InAlPAs (Pmm2) (+1.5% biaxial strain in the (001) plane) was studied in PET-OMat-S (machine-learned potential), where its volume equals 25.2 Å³/atom.

Within GGA-PBEsol, Ge2Bi2Te5 (Cm) is found to have a volume of 31.3 Å³/atom.

Within MS2, B1 indium nitride (-2.25% (001) biaxial strain) is found to have a volume of 12.2 Å³/atom. In experiments on unstrained InN (P63mc), the volume is 15.39 Å³/atom (diffraction).

HfMo2N3 (P-3m1) was studied in GGA-PBE, where its volume equals 10.8 Å³/atom.

Within SevenNet-l3i5 (machine-learned potential), Mg3Cu2O5 (I4/mmm) is found to have a volume of 9.6 Å³/atom.

BaZrAl8 (C2/m) (+3.6% [010] uniaxial strain) was studied in r2SCAN meta-GGA, where its volume equals 21.0 Å³/atom.

B2 ScCu (Pm-3m) was studied in GGA-PBEsol, where its volume equals 16.5 Å³/atom. Experimentally, it has a volume of 17.26 Å³/atom (diffraction).

Within PBE+D3(BJ), MoSSe (P3m1) is found to have a volume of 18.4 Å³/atom.

Within PET-MAD-S 1.6 (machine-learned potential), AlB2-type vanadium diboride (P6/mmm) is found to have a volume of 7.7 Å³/atom. In the lab, it shows a volume of 7.93 Å³/atom (295 K, diffraction).

BaSrNi4 (Pnma) was studied in GGA-PBE, where its volume equals 17.8 Å³/atom.

Ba3Ge2 (P43212) was studied in GGA-PBEsol, where its volume equals 33.2 Å³/atom.

TiHf2NbO8 (Cmm2) was studied in PET-OMat-S (machine-learned potential), where its volume equals 12.1 Å³/atom.

Within AM05, Ti2VCu3 (P3m1) is found to have a volume of 13.2 Å³/atom.

Within PBE+D3(BJ), tin carbide (P63/mmc) is found to have a volume of 22.3 Å³/atom.

Within r2SCAN meta-GGA, GeSiO4 (Cc) (-1% biaxial strain in the (100) plane) is found to have a volume of 14.4 Å³/atom.

Within MACE-MPA-0 (machine-learned potential), PdPt5GeSi5 (Pmm2) is found to have a volume of 14.7 Å³/atom.

Within r2SCAN meta-GGA, CdHgSe2 (P3m1) (-1% biaxial strain in the (0001) plane) is found to have a volume of 29.0 Å³/atom.

HfTi3O8 (Cm) (-0.75% (001) biaxial strain) was studied in GGA-PBE, where its volume equals 12.8 Å³/atom.

PdIn (Pm-3m) (+1% (001) biaxial strain) was studied in PET-MAD-S 1.6 (machine-learned potential), where its volume equals 17.6 Å³/atom.

W2CoAl5 (P4/mmm) was studied in GGA-PBEsol, where its volume equals 14.3 Å³/atom.

Ge8S3Se2Te3 (C2/m) (P = 4.5 GPa) was studied in GGA-PBEsol, where its volume equals 20.8 Å³/atom.

FeCoNi2 (R-3m) (-1% (0001) biaxial strain) was studied in AM05, where its volume equals 10.4 Å³/atom.

InAlB2As4 (R3m) was studied in GGA-PBE, where its volume equals 19.9 Å³/atom.

B2 ruthenium aluminide (Pm-3m) was studied in SCAN, where its volume equals 13.0 Å³/atom. In the lab, it shows a volume of 13.39 Å³/atom (diffraction).